Computed values

| Crystal | Symmetry | System | Method | Computed minimum direct band gap [eV] | expt. |
|---|---|---|---|---|---|
| orthorhombic SnSe | Pnma, No. 62 | +4.5% [010]/[100] shear strain | r²SCAN+rVV10 | 1.157 | unstrained SnSe (orthorhombic layered, Pnma): smallest direct gap 1.06 eV (single crystal, 300 K, spectroscopic ellipsometry) |